## B2CSe (R3m), freestanding sheet, 2 layers
r2SCAN+rVV10 results
ionization energy: 4.01 eV

## SrH2(1 1 0) surface (Fm-3m), 10.4 Å film
LDA results
remark: doubtful: it includes the strain energy of another functional's geometry
surface energy: 0.59 J/m²

## NbSe2 (P63/mmc), freestanding sheet, 2 layers
PBE+D3(BJ) results
work function: 5.56 eV
experimental value: NbSe2 (P63/mmc): work function 5.9 eV

## Ba3Sc2O6 (I4/mmm), (101) surface, 4.0 Å film
r2SCAN+rVV10 results
surface energy: 0.90 J/m²